Formula	Space group	Case	lab value	Method	Remark	Result
Co6WNb	#187	(0001)-plane biaxial strain: +2.4%, cell clamped out of plane	-	MACE-MPA-0 (machine-learned potential)	-	energy relative to the unstrained cell 23.52 meV/atom; mean in-plane stress, positive in tension 12.44 GPa
Sn2HfBa3O9	#123	-	-	rSCAN	-	mean electron effective mass 0.28 m_e
HfSnO4	Cmmm	-1% biaxial strain in the (001) plane	-	r²SCAN	-	volume 12.1 Å³/atom
CoLi2F5	#15	-	-	PBE+U	-	volume 10.7 Å³/atom
Ga3PAs2	#8	-1.2% uniaxial strain parallel to [001]	-	PBE	-	hole mass (harmonic mean over directions) 0.119 m_e; energy relative to the unstrained cell 1.042 meV/atom; uniaxial stress, positive in tension -1.149 GPa
WS2	#194	-	band gap = 1.3 eV (2H, bulk)	GW (G0W0@LDA)	-	calculated band gap 1.36 eV
rock-salt LaS	Fm-3m	-	-	SCAN	-	density of states within about 0.2 eV of the Fermi level 0.545 states/eV per atom; mean Fermi velocity 7.353 10⁵ m/s
Pb5SSe2Te2	#160	(0001) in-plane biaxial strain of +1.2%	-	PBEsol	-	volume 30.0 Å³/atom
alpha-quartz SiO2	P3221	-	volume = 12.58 Å³/atom (298 K, diffraction)	non-SCC DFTB (tight binding)	-	volume 12.3 Å³/atom
SnZnGe2O4	#8	-	-	SevenNet-l3i5 (machine-learned potential)	doubtful: it includes the strain energy of another functional's geometry	formation energy -1.05 eV/atom
NaCl-type BiSc	-	-	-	optB88-vdW	-	bulk modulus 62 GPa
ordered AlP0.6As0.4	#119	(110) in-plane biaxial strain of -0.75%	-	PBEsol	-	lowest optical phonon at the zone centre (negative if imaginary) 78.83 cm⁻¹; mean electronic relative permittivity 8.737; long-wavelength refractive index (mean over directions) 2.956